First-principles data

[r2SCAN, from the Fermi surface] InPd3Li3Ge5 in Pbam, orthorhombic: average unscreened plasma frequency = 2.65 eV
[r2SCAN+rVV10, from the Fermi surface] Y3C4Cl2 in C2/m, monoclinic: average unscreened plasma frequency = 3.59 eV
[r2SCAN, from the Fermi surface] Ru2Lu3Ge3 in Cmcm, orthorhombic: average unscreened plasma frequency = 2.30 eV
[r2SCAN+rVV10, from the Fermi surface] Cu4CaAs2 in R-3m, rhombohedral: average unscreened plasma frequency = 3.30 eV
[r2SCAN, from the Fermi surface] Th2PaPt4 in P-1: average unscreened plasma frequency = 2.27 eV
[r2SCAN, from the Fermi surface] Th3Pt4 in I-43d: average unscreened plasma frequency = 3.12 eV
[r2SCAN, from the Fermi surface] hexagonal tungsten bronze W3RbO9 in P6/mmm, hexagonal: average unscreened plasma frequency = 3.58 eV
[r2SCAN, from the Fermi surface] In3Y5 in I4/mcm, tetragonal: average unscreened plasma frequency = 2.07 eV
[r2SCAN, from the Fermi surface] Al2Nb3C in P4132, cubic: average unscreened plasma frequency = 2.13 eV
[r2SCAN, from the Fermi surface] Ni11P4 in P1, triclinic: average unscreened plasma frequency = 2.47 eV
[r2SCAN+rVV10, from the Fermi surface] HgNa3 in P63/mmc, hexagonal: average unscreened plasma frequency = 4.42 eV
[r2SCAN, from the Fermi surface] 2H-tantalum disulfide: average unscreened plasma frequency = 3.08 eV; vs measured: plasma energy = 2.98 eV (roughly, in the basal plane, from the integrated optical conductivity, on a single crystal)
[r2SCAN+rVV10, from the Fermi surface] Pd2Ca2H5 in P4/mmm, tetragonal: average unscreened plasma frequency = 4.88 eV
[r2SCAN, from the Fermi surface] TiHf2Sb in I-4, tetragonal: average unscreened plasma frequency = 1.35 eV
[r2SCAN+rVV10, from the Fermi surface] ReMoTe2 in Pm, monoclinic: average unscreened plasma frequency = 1.92 eV
[PBEsol, from the Fermi surface] CsRh3PbS2 in R-3m: average unscreened plasma frequency = 1.74 eV
[PBE, from the Fermi surface] Ga3Re in Cmmm, orthorhombic: average unscreened plasma frequency = 1.56 eV
[r2SCAN+rVV10, from the Fermi surface] Hg3Y in P63/mmc, hexagonal: average unscreened plasma frequency = 5.13 eV
[r2SCAN+rVV10, from the Fermi surface] W2NbTe3 in P21/m, monoclinic: average unscreened plasma frequency = 1.74 eV
[r2SCAN, from the Fermi surface] antiperovskite PdCo3N: average unscreened plasma frequency = 2.92 eV
[r2SCAN, from the Fermi surface] Sc4B3C in R-3m: average unscreened plasma frequency = 3.20 eV
[r2SCAN+rVV10, from the Fermi surface] HgAg2Y in Pmmn, orthorhombic: average unscreened plasma frequency = 4.26 eV
[r2SCAN, from the Fermi surface] Hf2CS MAX phase: average unscreened plasma frequency = 3.41 eV
[r2SCAN+rVV10, from the Fermi surface] La2H5 in R-3m, rhombohedral: average unscreened plasma frequency = 2.82 eV
[PBE, from the Fermi surface] Ir2Pt3Al2P in P-42m: average unscreened plasma frequency = 2.26 eV
[r2SCAN+rVV10, from the Fermi surface] Ga5NaGe in P4/nmm, tetragonal: average unscreened plasma frequency = 6.38 eV
[r2SCAN+rVV10, from the Fermi surface] Ir2Lu2Ge in Immm, orthorhombic: average unscreened plasma frequency = 4.59 eV
[r2SCAN, from the Fermi surface] Sn5Nb3Cs2Br in P-6m2, hexagonal: average unscreened plasma frequency = 3.24 eV
[r2SCAN, from the Fermi surface] Ga4CoTi5 in P4/mmm, tetragonal: average unscreened plasma frequency = 3.53 eV
[r2SCAN+rVV10, from the Fermi surface] Al11Hf4Si in Pmmm, orthorhombic: average unscreened plasma frequency = 4.44 eV
[r2SCAN, from the Fermi surface] Pt2LuTe6 in P-3m1, trigonal: average unscreened plasma frequency = 2.70 eV
[r2SCAN, from the Fermi surface] CsW3O9 in P6/mmm: average unscreened plasma frequency = 3.56 eV